When unstrained TiAg (P4/mmm) is measured, the volume is 17.17 Å³/atom (diffraction). When γ-CuTi-type TiAg ((110) in-plane biaxial strain of +1.6%) is calculated with DFT (PBE), the atomic volume is 18 Å^3/atom.

We ran AM05 on monoclinic O8 Ti3 Zr1 (P2) (under 10 GPa pressure) and found that its calculated energy gap is 2.8 eV.

We ran DFT (PBEsol) on trigonal Al1 As3 Ga3 Sb1 (P3m1) ((10-10) in-plane biaxial strain of +2.4%) and found that its E(ε) − E(0) is 10.29 meV atom⁻¹ and its mean in-plane normal stress in the tension-positive convention is 2.915 GPa.

We ran DFT (PBE) on CsSrBr3 (Pnma) (+1% biaxial strain in the (001) plane) and found that its unit-cell edge length a is 8.637 Å, its cell length b is 12.04 Å, its c lattice constant is 8.224 Å, its density is 3.576 g/cc, its average nearest-neighbor distance is 3.194 Å and its shortest Cs nearest-neighbour distance is 3.713 Å.